Within PBEsol, CaCSe3 [R-3c, no. 167] is found to have a Hill shear modulus of 9.59 GPa, a Hill Young's modulus E_H of 26.22 GPa, a stiffness matrix element C11 of 57.31 GPa, a stiffness matrix element C12 of 32.68 GPa and a stiffness matrix element C13 of 28.83 GPa.

2H-SnS2 [P-3m1] (-0.8% biaxial strain in the (0001) plane) was studied in PBE+D3(BJ), where its stiffness matrix element C33 equals 31.82 GPa, its stiffness matrix element C44 equals 10.87 GPa, its strain energy E_s equals 1.524 meV/atom, its average in-plane normal stress (+ tensile, − compressive) equals -1.191 GPa and its ν_H equals 0.241. Measurements on unstrained SnS2 (2H (also labelled 1T), trigonal berndtite, P-3m1) find a C33 of 39 GPa (single crystal, 295 K, rho*v_L^2 from time-domain Brillouin scattering velocity).

CdCl2 [R-3m] was studied in PBE+D3(BJ), where its frequency of the lowest Γ-point optical mode (negative values denote imaginary frequencies) equals 127.3 cm-1, its average lattice thermal conductivity at 300 K equals 2.300 W m⁻¹ K⁻¹, its in-plane (⊥ c) lattice thermal conductivity at 300 K equals 3.003 W m⁻¹ K⁻¹, its c-axis κ_lat at 300 K equals 0.894 W m⁻¹ K⁻¹ and its average κ_L at 300 K (isotopically pure) equals 2.315 W m⁻¹ K⁻¹.

AuCuSn2 [P-3m1, no. 164] was studied in PBEsol, where its direction-averaged ρλ equals 9.774 10⁻¹⁶ Ω m², its basal-plane resistivity scaling figure of merit (ρ_0λ) equals 8.987 10⁻¹⁶ Ω m², its ρ × λ parallel to the c axis equals 11.85 10⁻¹⁶ Ω m², its ν_H equals 0.346, its longitudinal acoustic velocity (polycrystalline average) equals 3.645 km/s and its speed of sound (shear waves, polycrystal) equals 1.770 km/s.

Ba3Al2Si2 [Immm, no. 71] was studied in r²SCAN, where its density of states N(E) averaged over approximately E_F ± 0.2 eV equals 0.408 states/eV per atom.

Sb3AlP4 [P-4m2, no. 115] was studied in PBEsol, where its ρ equals 4.235 g/cc, its nearest-neighbor distance averaged over all atoms equals 2.538 Å, its a-axis lattice constant equals 3.815 Å, its cell length c equals 13.91 Å and its average of the 4 shortest interatomic distances from the Sb site equals 2.665 Å.

Within PBEsol, HfSiC2 [P3m1] (at 6 GPa) is found to have a (V − V_0)/V_0 of -3.215 %.

L12 Pt3Sn [Pm-3m, no. 221] was studied in r²SCAN, where its atomic volume equals 16.3 Å³ per atom. When it is measured, the volume is 16.00 Å³/atom (diffraction).